{"formula": "AuTlGe", "sg": "No. 186", "xc": "PBEsol", "density of states within about 0.2 eV of the Fermi level [states/eV per atom]": 0.437}
{"formula": "ordered Cd₀.₅Hg₀.₅S", "sg": "No. 8", "case": "uniaxial strain ε = -0.5% along [100]", "xc": "AM05", "hole mass (harmonic mean over directions) [m_e]": 0.200, "energy relative to the unstrained cell [meV/atom]": 0.093, "uniaxial stress, positive in tension [GPa]": -0.236}
{"formula": "Pb₃ZrTi₂O₉", "sg": "No. 35", "xc": "MACE-MPA-0 (machine-learned potential)", "energy of formation [eV/atom]": -2.51}
{"formula": "In4Te2SeS", "sg": "P3m1", "xc": "r²SCAN+D3(BJ)", "mean electron mass [m_e]": 0.11}
{"formula": "Zr₃GeO₈", "sg": "No. 47", "xc": "SevenNet-l3i5 (machine-learned potential)", "energy of formation [eV/atom]": -2.69}
{"formula": "V₂IrNiSi₂", "sg": "No. 160", "xc": "PET-OMat-S (machine-learned potential)", "bulk modulus [GPa]": 175}
{"formula": "ordered Sn₀.₇₅Ge₀.₂₅O₂", "sg": "No. 47", "case": "ε_biax = -1.5% in the (001) plane, all other strains zero", "xc": "PBEsol", "mean electron mass [m_e]": 0.20}
{"formula": "alpha-Mg₃Bi₂", "sg": "No. 164", "xc": "r²SCAN", "energy of formation [eV/atom]": -0.31, "experiment": "formation enthalpy -126.8 kJ/mol"}
{"formula": "Hf₂Ge", "sg": "No. 140", "xc": "optB88-vdW", "volume [Å³/atom]": 19.4}
{"formula": "Ru2Si", "sg": "P63/mmc", "case": "at 3 GPa", "xc": "PBE", "volume [Å³/atom]": 13.3}
{"formula": "MnFeCoSi", "sg": "No. 82", "xc": "PBE", "energy of formation [eV/atom]": -0.21}
{"formula": "ordered WS₁.₅Se₀.₅", "sg": "No. 8", "xc": "PBE+D3(BJ)", "volume [Å³/atom]": 18.0}
{"formula": "Rb3Au3Sb2", "sg": "R-3m", "xc": "PBEsol+D3(BJ)", "mean electron mass [m_e]": 0.14}
{"formula": "Sr₄Fe₄O₁₁", "sg": "No. 65", "xc": "PBEsol", "volume [Å³/atom]": 11.6, "experiment": "volume 12.17 Å³/atom (diffraction)"}
{"formula": "SnSb₂Se₂Te₂", "sg": "No. 166", "case": "-1.6% biaxial strain parallel to (0001)", "xc": "PET-OMat-S (machine-learned potential)", "volume [Å³/atom]": 28.5}
{"formula": "Co₃NiCu", "sg": "No. 160", "case": "uniaxial [0001] strain of +1.6%, laterally clamped", "xc": "PBE", "calculated band gap [eV]": 0.00}